DFT results

Crystal	Symmetry	Method	Compression modulus [GPa]	measured
rock-salt ZrN	Fm-3m	PBEsol	270	bulk modulus = 216 GPa (single crystal, from measured single-crystal elastic constants)
TaTiSi₂	Cmmm	MACE-MPA-0 (machine-learned potential)	165	-
cubic perovskite PbSnO3	Pm-3m	CHGNet 0.3.0 (machine-learned potential)	137	-
CaY₂SnS₆	P6̄m2	PET-OMat-S (machine-learned potential)	56	-